First-principles data

Calculations on CuAg2BaF8 (No. 82) with HSE06 yield a DOS within ~0.4 eV of E_F of 0.012 states/eV per atom and a largest on-site spin moment of 0.817 μ_B.
With HISS+SOC, we obtain for a two-dimensional structure of TlCaBr3 (No. 11) (2L) (remark: doubtful) an electron band mass of 1.18 m_e.
With PBEsol, we obtain for the (101) surface of Ru2PtAl3 (P4/mmm) (5.7 Å film) a surface energy of 2.7 J/m^2.
Calculations on NiSc (1 1 0) (No. 221) (d_slab = 13.3 Å) with LDA yield a surface energy of 1.5 J/m^2.
Calculations on VMn2Zn (P4/mmm) with PBEsol (remark: doubtful) yield a V/N of 12 A^3/atom.
With PBEsol, we obtain for the Be_Li defect in AlPdZrLi (No. 216) (sublattice concentration 1/8) a substitutional energy of 0.7 eV.
When La2LiO3H (Immm) is measured, a = 3.572, b = 3.764, c = 12.979 Å (on the paper's own axes) and the density is 6.4 g/cm³ (orthorhombic, approximate value). With HSE06, we obtain for La2LiO3H (No. 71) a unit-cell edge length a of 3.557 Å, a unit-cell parameter b of 3.757 Å, a cell length c of 12.86 Å, a D_calc of 6.447 g/cc, an average distance from each atom to its closest neighbor of 2.113 Å and a minimum nearest-neighbour distance of 1.779 Å.
With r²SCAN, we obtain for the Se_Br defect (4-fold site) in RbBr2Cl (No. 2) (sublattice concentration 1/12) (remark: doubtful: it includes the strain energy of another functional's geometry) a substitutional energy of 1.2 eV.